Within GGA-PBE, Cd2SSe (space group No. 166) is found to have an E_form of -0.50 eV/atom.

Measurements on Ni2Hf3Si3 (Cmcm) find a = 3.831, b = 9.862, c = 13.003 Å (diffraction, on the paper's own axes) and a density of 9.97 g/cm³ (orthorhombic, X-ray density, X-ray diffraction). Within GGA-PBE, Ni2Hf3Si3 (space group No. 63) is found to have a unit cell dimension a of 3.848 Å, a cell length b of 9.868 Å, a cell length c of 12.93 Å, a mass per unit volume of 9.971 g/cm³, a mean nearest-neighbour distance of 2.460 Å and a shortest center-to-vertex distance in the Si coordination polyhedron of 2.283 Å.